Simulation summary

CoNi<sub>6</sub>Al (space group P4/mmm, no. 123) was studied in r2SCAN, where its maximum local magnetic moment equals 2.10 μB, its μ_0M_s equals 0.72 T, its magnitude of the spin polarization at the Fermi level equals 63 % and its energy gain of the FM state over the most stable alternative spin configuration equals 16.7 meV per magnetic atom.
Fe3P (space group I-4) was studied in r2SCAN, where its maximum local magnetic moment equals 2.66 μB, its μ_0M_s equals 1.79 T, its magnitude of the spin polarization at the Fermi level equals 36 % and its energy gain of the FM state over the most stable alternative spin configuration equals 49 meV per magnetic atom. In the lab, it shows an ordered moment of 2.12 μB (for Fe, neutron diffraction) and a saturation magnetisation of 1.19 T (tetragonal, 293 K).